Computed values

CsRbNaP (P6_3mc); PBEsol; transverse elastic wave velocity in the polycrystal 1.517 km s⁻¹; θD^el 152.9 K
wurtzite beryllium oxide, at 4 GPa; HSE06; calculated direct gap Eg,dir 9.724 eV [measured: BeO (wurtzite, P63mc) at ambient pressure: band gap 10.6 eV]
SrBaTi2N4 (P4mm); SevenNet-l3i5 (machine-learned potential); heat of formation -1.35 eV per atom
MnGaGe (P4/nmm), -2.4% biaxial strain in the (100) plane; HISS (remark: doubtful); average volume per atom 17.0 Å³/atom
PtSSe (C2/m); optPBE-vdW (remark: without LO-TO splitting); ω_max(Γ) 312 cm⁻¹
Si2CGe (P63mc), -2.25% biaxial strain in the (0001) plane; PET-OMAD-S (machine-learned potential); average volume per atom 14.5 Å³/atom
MgBeGe2As4 (I-4), on the lattice of MgBeSn2As4; HSE12s; calculated E_gap 0.99 eV
Sc2InYN4 (R3m); r²SCAN; heat of formation -1.53 eV per atom
TiNb2Si2C5 (R3m); PBEsol (remark: without LO-TO splitting); ω_max(Γ) 749 cm⁻¹
HgBr3 (C2); PBEsol; lowest Γ-point phonon frequency excluding acoustic modes (imaginary reported as negative) 13.83 cm⁻¹; average ε∞ 4.433; long-wavelength index of refraction (isotropic average) 2.106
LaNi4Zn (Cmmm); MACE-MPA-0 (machine-learned potential) (remark: without LO-TO splitting); ω_max(Γ) 249 cm⁻¹
ordered Ge0.5Si0.5O2 (Cmmm), at 3 GPa; r²SCAN; lowest Γ-point phonon frequency excluding acoustic modes (imaginary reported as negative) 191.9 cm⁻¹; lattice thermal conductivity (κxx + κyy + κzz)/3 at 300 K 59.90 W/m·K; orientation-averaged phonon thermal conductivity at 300 K for isotopically pure material 63.13 W/m·K
Nb3N2 (R-3c); r²SCAN; average volume per atom 12.4 Å³/atom
MgCu2SiS2Se2 (Fmm2); HSE06; average volume per atom 20.4 Å³/atom
In2AlGa2P4As (Cm); HSE06 (remark: doubtful: it includes the strain energy of another functional's geometry); mixing energy relative to In2Al3P4As and In2Ga3P4As in the Imm2 structure -0.938 meV atom⁻¹
Ge3Sn3Se2Te4 (C2/m); r²SCAN; average nearest-neighbor distance at the 6-coordinate Ge site 3.003 Å